First-principles data

Crystal	Space group	System	Theory	Remark	Result	measured
BN	Imm2	-	GW (G0W0 from r2SCAN)	-	theoretical electronic band gap 4.01 eV	BN (phase not stated): band gap = 6.4 eV (300 K, indirect)
KMgO$_{12}$Pb$_2$V$_3$Zn	I4$_1$/a	temperature: 300, mass of: Zn, mass: 24.3	Boltzmann equation in r2SCAN+U, with Zn's mass set to 24.3	-	Tr(κ$_{ph}$)/3 at T = 300 K from the phonon Boltzmann equation at the r2SCAN+U level, with one atomic species assigned a different mass 0.97 W/(m·K); largest principal value of the r2SCAN+U BTE lattice thermal conductivity tensor at 300 K after mass substitution on one element 0.99 W/(m·K); κ$_{lat}$ along the lowest-conductivity axis (T = 300 K, BTE, r²SCAN+U, mass of one atomic species changed) 0.92 W/(m·K); r²SCAN+U Boltzmann-transport phonon thermal conductivity anisotropy factor (maximum/minimum) at 300 K with one element's atomic mass altered 1.08; average isotopically pure lattice thermal conductivity at 300 K (BTE, r2SCAN+U, atomic mass of one element modified) 0.97 W/(m·K); r2SCAN+U BTE mode-averaged phonon linewidth normalized by frequency at 300 K with mass substitution on one element 5.36 %	-
Au$_4$MgZn$_3$	P4/mmm	-	DFT-r2SCAN	-	transport spin polarization (negative if minority spins dominate) 0.00 %; smallest principal value of the plasma frequency tensor 8.28 eV; plasma frequency maximized over polarization directions 8.81 eV; ρλ 9.5 10⁻¹⁶ Ω m²; ρλ figure of merit along the optimum axis 9.1 10⁻¹⁶ Ω m²; worst-axis ρλ product 10.1 10⁻¹⁶ Ω m²	-
F$_6$GaTl	R$\bar{3}$	-	DFT-r2SCAN	-	ΔE$_f$ -2.44 eV per atom	-
C$_2$TiW	P6$_3$/mmc	-	DFT-r2SCAN	-	density 10.50 g/cm³; ΔE vs. competing phases 9 meV per atom; cohesive energy 7.57 eV per atom; D(E$_F$) 0.09 per eV per atom	-
GaInSe$_3$	P3m1	-	r2SCAN+rVV10	-	density 5.53 g/cm³; ΔE vs. competing phases 21 meV per atom; cohesive energy 3.43 eV per atom	-
yttrium oxytungstate (Y$_2$WO$_6$)	P2/c	(013) facet	r2SCAN+rVV10	may be polar	surface energy per unit area 1.36 J m-2	-
AgAl$_2$F$_{12}$Na$_5$	R3	-	DFT-r2SCAN	-	density 3.50 g/cm³; cohesive energy 4.50 eV per atom	-
chalcopyrite magnesium silicon nitride	I$\bar{4}$2d	-	r2SCANh	-	theoretical E$_g$ (direct) 4.99 eV; density 3.18 g/cm³; ΔE vs. competing phases 34 meV per atom	MgSiN2 (Pna21): smallest direct gap = 6.35 eV (film, optical transmittance), density = 3.12 g/cm³ (X-ray density, X-ray powder diffraction)
Ag$_4$AsPS$_6$	Cm	-	TASK	-	excess of the minimum direct energy gap over E$_g$ (DFT, TASK functional) 0.00 eV	-
CdCs$_4$HgSn$_2$	C2/m	-	r2SCAN+rVV10	-	incompressibility 13 GPa	-
RuSiSe	Pmn21	-	DFT-HSE06	-	theoretical E$_g$ (direct) 1.54 eV	-
barium manganese arsenide (BaMn$_2$As$_2$)	I4/mmm	-	Boltzmann equation in r2SCAN	without scattering by spins	κ$_{ph}$ anisotropy ratio (max/min, 300 K, r2SCAN-BTE) 1.86; κ$_{lat}$ along the lowest-conductivity axis (T = 300 K, BTE, r²SCAN) 2.59 W/(m·K); lattice thermal conductivity (κ$_{xx}$ + κ$_{yy}$ + κ$_{zz}$)/3 at 300 K (r2SCAN, BTE) 4.07 W/(m·K)	-
CuF$_2$O$_2$Rb$_3$(105)	Immm	-	DFT-r2SCAN	-	surface energy per unit area 0.31 J m-2	-
OTa$_4$(114)	I4/mmm	-	DFT-PBEsol	-	surface energy per unit area 2.25 J m-2	-
HgSn$_4$(10$\bar{1}$0)	P6/mmm	-	DFT-r2SCAN	-	surface energy per unit area 0.34 J m-2	-
AsIn$_8$O$_8$(110)	Fm$\bar{3}$m	-	DFT-PBEsol	-	E$_{vac}$ − E$_F$ 4.43 eV	-
NbW$_3$(10$\bar{1}$0)	R$\bar{3}$m	-	DFT-r2SCAN	-	surface energy per unit area 3.50 J m-2	-
Cd2InAsS2	Imm2	bands: hse06, direction: fastest, kelvin: 300, field: 100, length: 50	ensemble Monte Carlo (on r2SCAN's valleys corrected by HSE06)	-	electron peak velocity v$_{peak}$ 2.20 10⁷ cm/s; applied field needed to bring electrons to 90% of their highest drift velocity 19 kV/cm; electric field at peak electron drift velocity 26 kV/cm; percentage fall in electron velocity from its maximum on doubling the field 31 %; transient electron drift velocity averaged over the initial 50 nm at 100 kV/cm 3.98 10⁷ cm/s; electron mobility parallel to the electric field (Monte Carlo) 1600 cm2/V·s	-
Ba$_4$Bi$_2$O$_{12}$TaY	R3	-	DFT-r2SCAN	-	volume per atom 15.8 Å3/atom	-
Ge$_3$O$_8$Si	P2$_1$/c	-	DFT-r2SCAN	-	ΔE vs. competing phases 50 meV per atom	-
Nd4Ga2O9	P21/c	-	DFT-HSE06	4f levels left out	theoretical E$_g$ (direct) 5.21 eV	-
Mg2Re4Si5	Ibam	-	r2SCAN, from the Fermi surface	-	mean free-carrier plasma frequency ω$_{pl}$ 2.14 eV	-
chalcopyrite zinc germanium arsenide	-	start: r²SCAN, carriers: holes	G0W0 from r2SCAN, with spin-orbit coupling where it matters, at 300 K	-	m*$_{DOS}$ (holes, G0W0) 0.33 m0	-
HfSe	P4/nmm	-	r2SCAN+D4	-	density 10.76 g/cm³; ΔE vs. competing phases 156 meV per atom; D(E$_F$) 0.46 per eV per atom	-
La4Bi2Mn2O4Te	I4/mmm	temperature: 300	DFT-r2SCAN	without scattering by spins	κ$_L$ along the highest-κ direction at 300 K (r2SCAN, BTE) 5.09 W/(m·K); isotopically pure average lattice thermal conductivity at 300 K (r2SCAN, BTE) 3.93 W/(m·K); lattice thermal conductivity along the a axis at 300 K from the Boltzmann transport equation with r2SCAN 5.09 W/(m·K); κ$_{lat}$,b (300 K, BTE, r2SCAN) 5.09 W/(m·K); r2SCAN BTE lattice thermal conductivity along c at 300 K 1.54 W/(m·K)	-
HfNb$_3$O$_6$	R$\bar{3}$	start: r²SCAN	G0W0 from r2SCAN	-	G0W0-corrected r2SCAN minimum direct band gap 2.29 eV; r2SCAN-based G0W0 direct–fundamental gap difference 0.20 eV	-
NaTa3Ir3CuSnGeSb2	R3m	temperature: 300	Boltzmann equation in the hybrid HSE06	-	average lattice thermal conductivity at 300 K from the Boltzmann transport equation (HSE06) 7.72 W/(m·K); mean relative phonon linewidth at 300 K (HSE06) 0.5 %; off-diagonal share of the lattice thermal conductivity at 300 K in an HSE06 BTE calculation 1.30 %	-
LiNdO$_2$	P2$_1$/c	-	r2SCAN+rVV10	-	density 6.22 g/cm³; ΔE vs. competing phases -15 meV per atom	-
BiNb$_3$NiO$_{13}$Pb$_3$	Cc	temperature: 300	Boltzmann equation in r2SCAN	without scattering by spins	lattice thermal conductivity (κ$_{xx}$ + κ$_{yy}$ + κ$_{zz}$)/3 at 300 K (r2SCAN, BTE) 0.94 W/(m·K); κ$_{lat}$ along the lowest-conductivity axis (T = 300 K, BTE, r²SCAN) 0.89 W/(m·K); κ$_{ph}$ anisotropy ratio (max/min, 300 K, r2SCAN-BTE) 1.15	-
AcVO4	I41/a	-	DFT-r2SCAN	-	lattice thermal conductivity along the a axis at 600 K from the Boltzmann transport equation with r2SCAN 2.34 W/(m·K); κ$_{lat}$,b (600 K, BTE, r2SCAN) 2.34 W/(m·K); r2SCAN BTE lattice thermal conductivity along c at 600 K 1.84 W/(m·K); mean free path above which phonons carry half of the heat at 600 K (Boltzmann transport, r²SCAN) 10.5 nm; isotopically pure average lattice thermal conductivity at 600 K (r2SCAN, BTE) 2.18 W/(m·K); r2SCAN BTE 4ph share of heat-carrying phonon scattering at T = 600 K 12.0 %	-
Mn3Al18C11	P2/c	-	DFT-r2SCAN	-	ΔE$_f$ -0.18 eV per atom	-